## SnSSe, sheet, under an in-plane biaxial strain of -1.2%
rev-vdW-DF2 results
remark: without LO-TO splitting
highest Γ-point phonon frequency: 318 cm^-1

## KLuS2 (space group R-3m, no. 166)
GGA-PBE results
remark: without LO-TO splitting
highest Γ-point phonon frequency: 274 cm^-1
lab value: highest zone-centre phonon 287 cm⁻¹ (single crystal, 300 K, Raman)

## ordered Hg0.5Zn0.5S0.5Se0.5 (space group R3m, no. 160)
DFT-LDA results
remark: without LO-TO splitting
highest Γ-point phonon frequency: 280 cm^-1

## Hf2ZrS6 (space group R-3), +1% biaxial strain in the (0001) plane
PBE+D3(BJ) results
remark: without LO-TO splitting
highest Γ-point phonon frequency: 324 cm^-1

## Al2NP (space group P3m1, no. 156)
GGA-PBE results
remark: without LO-TO splitting
highest Γ-point phonon frequency: 631 cm^-1

## RuPdZnPb (space group P4mm, no. 99), +0.8% biaxial strain parallel to (001)
PET-MAD-S 1.6 (machine-learned potential) results
remark: without LO-TO splitting
highest Γ-point phonon frequency: 185 cm^-1

## ordered Ta0.5Nb0.5Co2 (space group P-6m2, no. 187)
PET-OMat-S (machine-learned potential) results
remark: without LO-TO splitting
highest Γ-point phonon frequency: 356 cm^-1

## delta-AuSn (space group P63/mmc)
PET-OMAD-S (machine-learned potential) results
remark: without LO-TO splitting
highest Γ-point phonon frequency: 159 cm^-1

## AlBNP (space group P-6m2, no. 187)
PBE+D3(BJ) results
remark: without LO-TO splitting
highest Γ-point phonon frequency: 1022 cm^-1

## ZrNbCN (space group P4/mmm)
CHGNet 0.3.0 (machine-learned potential) results
remark: without LO-TO splitting
highest Γ-point phonon frequency: 422 cm^-1

## ordered Ga0.8Al0.2P0.4As0.6 (space group R3m, no. 160)
PET-OMat-S (machine-learned potential) results
remark: without LO-TO splitting
highest Γ-point phonon frequency: 423 cm^-1

## 3C-AlN, P = 3 GPa
GGA-PBE results
remark: without LO-TO splitting
highest Γ-point phonon frequency: 649 cm^-1
lab value: AlN (F-43m): highest zone-centre phonon 646 cm⁻¹ (film, infrared spectroscopic ellipsometry)

## MgScSe2I (space group I-4m2), at 1.5 GPa
DFT-LDA results
remark: without LO-TO splitting
highest Γ-point phonon frequency: 325 cm^-1

## CrNbS4 (space group P-6m2)
DFT-LDA results
remark: doubtful; without LO-TO splitting
highest Γ-point phonon frequency: 463 cm^-1

## Rh5Ni3 (space group Cmm2, no. 35)
PET-OMat-S (machine-learned potential) results
remark: without LO-TO splitting
highest Γ-point phonon frequency: 254 cm^-1

## AuScPb2 (space group Fm-3m)
DFT-LDA results
remark: without LO-TO splitting
highest Γ-point phonon frequency: 139 cm^-1